{"formula": "LiAgTa2O6", "sg": "R3, no. 146", "xc": "DFT (PBE)", "cell length a [Å]": 5.420, "lattice parameter c [Å]": 14.00, "density [g cm⁻³]": 8.010, "average nearest-neighbour interatomic distance [Å]": 2.011, "minimum first-shell coordination distance d_min of Ta [Å]": 1.938, "distance from Ta to its farthest first-shell neighbor [Å]": 2.089}
{"formula": "InGaS2", "sg": "R3m", "case": "-1% biaxial strain in the (0001) plane", "xc": "PBE+D3(BJ)", "cell length a [Å]": 3.686, "lattice parameter c [Å]": 23.77, "density [g cm⁻³]": 4.431, "average nearest-neighbour interatomic distance [Å]": 2.432, "minimum first-shell coordination distance d_min of Ga [Å]": 2.369, "distance from Ga to its farthest first-shell neighbor [Å]": 2.624}
{"formula": "tetragonal K2SnCl6", "case": "-1.5% uniaxial strain along [001]", "xc": "r2SCAN meta-GGA", "cell length a [Å]": 7.012, "lattice parameter c [Å]": 10.17, "density [g cm⁻³]": 2.721, "average nearest-neighbour interatomic distance [Å]": 2.629, "minimum first-shell coordination distance d_min of Sn [Å]": 2.444, "distance from Sn to its farthest first-shell neighbor [Å]": 2.448, "lab value": "unstrained K2SnCl6 (Fm-3m): density = 2.687 g/cm³ (specific gravity); unstrained K2SnCl6 (P4/mnc): a = 7.058, c = 9.978 Å (diffraction)"}
{"formula": "TiPdSi2", "sg": "Pmc21, no. 26", "xc": "DFT (PBEsol)", "cell length a [Å]": 3.727, "b-axis length [Å]": 4.756, "lattice parameter c [Å]": 6.526, "density [g cm⁻³]": 6.042, "average nearest-neighbour interatomic distance [Å]": 2.440}
{"formula": "Pt3PdGeSi3", "sg": "Pm, no. 6", "case": "-1.5% biaxial strain in the (100) plane", "xc": "r2SCAN meta-GGA", "cell length a [Å]": 5.742, "b-axis length [Å]": 3.546, "lattice parameter c [Å]": 5.953, "density [g cm⁻³]": 11.63, "average nearest-neighbour interatomic distance [Å]": 2.432, "minimum first-shell coordination distance d_min of Si [Å]": 2.406}
{"formula": "trigonal Se", "xc": "PBE+D3(BJ)", "cell length a [Å]": 4.059, "lattice parameter c [Å]": 5.134, "density [g cm⁻³]": 5.369, "average nearest-neighbour interatomic distance [Å]": 2.445, "minimum first-shell coordination distance d_min of Se [Å]": 2.445, "distance from Se to its farthest first-shell neighbor [Å]": 2.445, "lab value": "a = 4.364, c = 4.959 Å (trigonal (A8)), density = 4.8 g/cm³ (hexagonal, 300 K)"}
{"formula": "GaAlN2", "sg": "P3m1", "case": "P3m1 order with 17% unlike pairs", "xc": "DFT (PBE)", "cell length a [Å]": 3.173, "lattice parameter c [Å]": 15.41, "density [g cm⁻³]": 4.626, "average nearest-neighbour interatomic distance [Å]": 1.926}
{"formula": "AuAg2In", "sg": "P3m1, no. 156", "case": "-1.2% biaxial strain in the (11-20) plane", "xc": "DFT (PBE)", "cell length a [Å]": 3.078, "lattice parameter c [Å]": 9.316, "density [g cm⁻³]": 11.26, "average nearest-neighbour interatomic distance [Å]": 2.905, "minimum first-shell coordination distance d_min of In [Å]": 2.949, "distance from In to its farthest first-shell neighbor [Å]": 3.161}
{"formula": "YSc2AlN4", "sg": "I-4m2, no. 119", "xc": "DFT (PBE)", "cell length a [Å]": 4.590, "lattice parameter c [Å]": 8.973, "density [g cm⁻³]": 4.599, "average nearest-neighbour interatomic distance [Å]": 2.191, "minimum first-shell coordination distance d_min of Y [Å]": 2.297, "distance from Y to its farthest first-shell neighbor [Å]": 2.315}
{"formula": "In4Ga2As3Sb3", "sg": "C2, no. 5", "xc": "r2SCAN meta-GGA", "cell length a [Å]": 18.47, "b-axis length [Å]": 6.208, "lattice parameter c [Å]": 6.184, "density [g cm⁻³]": 5.567, "average nearest-neighbour interatomic distance [Å]": 2.587, "lattice parameter β (conventional cell) [°]": 90.45}
{"formula": "PbTiN2", "sg": "R-3m, no. 166", "case": "at 15 GPa", "xc": "DFT (PBEsol)", "cell length a [Å]": 3.072, "lattice parameter c [Å]": 17.37, "density [g cm⁻³]": 9.931, "average nearest-neighbour interatomic distance [Å]": 2.189, "mean distance between the lead site and the 6 closest atoms [Å]": 2.548}
{"formula": "Sn2Si2CGe3", "sg": "Amm2, no. 38", "case": "+0.5% uniaxial strain along [010]", "xc": "DFT (PBEsol)", "cell length a [Å]": 3.935, "b-axis length [Å]": 7.784, "lattice parameter c [Å]": 11.14, "density [g cm⁻³]": 5.095, "average nearest-neighbour interatomic distance [Å]": 2.260, "minimum first-shell coordination distance d_min of Sn [Å]": 2.366}
{"formula": "RuO2", "sg": "P42/mnm", "case": "-2.4% biaxial strain in the (001) plane", "xc": "DFT (PBEsol)", "cell length a [Å]": 4.361, "lattice parameter c [Å]": 3.148, "density [g cm⁻³]": 7.381, "average nearest-neighbour interatomic distance [Å]": 1.904, "minimum first-shell coordination distance d_min of O [Å]": 1.904, "distance from O to its farthest first-shell neighbor [Å]": 1.967, "lab value": "unstrained RuO2 (tetragonal, P42/mnm): a = 4.51, c = 3.11 Å, density = 7.05 g/cm³ (298 K)"}
{"formula": "CoPdNi2Si8", "sg": "Cm", "case": "-1.6% biaxial strain in the (001) plane", "xc": "r2SCAN meta-GGA", "cell length a [Å]": 12.57, "b-axis length [Å]": 3.765, "lattice parameter c [Å]": 6.802, "density [g cm⁻³]": 5.286, "average nearest-neighbour interatomic distance [Å]": 2.306, "minimum first-shell coordination distance d_min of Pd [Å]": 2.435}
{"formula": "AgGaOS", "sg": "P3m1, no. 156", "xc": "DFT (PBEsol)", "cell length a [Å]": 3.350, "lattice parameter c [Å]": 6.692, "density [g cm⁻³]": 5.761, "average nearest-neighbour interatomic distance [Å]": 2.147}
{"formula": "PbCdSnTe4", "sg": "R3m, no. 160", "xc": "rev-vdW-DF2", "cell length a [Å]": 4.424, "lattice parameter c [Å]": 38.96, "density [g cm⁻³]": 7.157, "average nearest-neighbour interatomic distance [Å]": 3.063, "minimum first-shell coordination distance d_min of Pb [Å]": 3.205, "distance from Pb to its farthest first-shell neighbor [Å]": 3.230}